Computed values

BaRaCaWO6 (F-43m, No. 216) was studied in vdW-DF2, where its ΔHf equals -3.2 eV/atom.
FeCr2S4 (C2/m) (-1.6% biaxial strain in the (001) plane) was studied in r²SCAN, where its volume equals 13 Å³/atom. In experiments on unstrained FeCr2S4 (Fd-3m), the volume is 17.83 Å³/atom (diffraction).
Within PBEsol+SOC, Y3ZrO (Pm-3m) is found to have a N(E) within ~0.2 eV of EF of 1.246 states/eV per atom.
ZrSn2S4Se2 (Cm, No. 8) (+1.5% (010) biaxial strain, out-of-plane dimension fixed) was studied in PET-OMat-S+D3(BJ) (machine-learned potential) (remark: without LO-TO splitting), where its maximum zone-center phonon frequency (no LO-TO splitting) equals 316 cm-1.
Within PET-OMAD-S (machine-learned potential), V6In2N (Fm-3m, No. 225) is found to have a B0 of 188 GPa.
Pd5AgS (P4/mmm, No. 123) was studied in PBEsol+DMFT, where its highest long-lived on-site d-electron moment in the paramagnetic (PM) phase equals 0.018 Bohr magnetons, its largest instantaneous d-shell moment m_inst equals 0.730 Bohr magnetons and its quasiparticle mass enhancement equals 1.071.
Within optB86b-vdW, Sc4CO (P2/m, No. 10) is found to have a theoretical energy gap of 0.0 eV.
Within r²SCAN, KHI2 (I4/mcm) is found to have a mean high-frequency relative permittivity of 3.325, a mean long-wavelength refractive index of 1.823 and a Δn (ne − no) of -0.267.